DFT results

Compound & Symmetry & Case & Method & Remark & Highest zone-center phonon frequency [cm⁻¹] & experiment \\
\hline
niobium disulphide & - & two-dimensional (2D) nanosheet & r2SCAN & without LO-TO splitting & 400 & - \\
Cs2HfCl6 & Fm-3m & on the lattice of Cs2GeCl6 & PBE & without LO-TO splitting & 317 & - \\
GaAlN2 & P3m1 & - & PBEsol & without LO-TO splitting & 700 & - \\
ZnCd₃Te₄ & P4̄3m & - & PBE & without LO-TO splitting & 142 & - \\
HfNbC₂ & P6̄m2 & - & MACE-MPA-0 (machine-learned potential) & without LO-TO splitting & 469 & - \\
GaAlP₂ & P3m1 & - & PBEsol & without LO-TO splitting & 436 & - \\
SiGe & R3̄m & under biaxial strain of +2% in the (101̄0) plane & Tersoff (force field) & without LO-TO splitting & 493 & Si0.5Ge0.5 (diamond-type random alloy, Fd-3m): highest zone-centre phonon 490 cm⁻¹ (film, 300 K, Raman scattering) \\
GaInPSb & R3m & - & PBEsol & without LO-TO splitting & 330 & - \\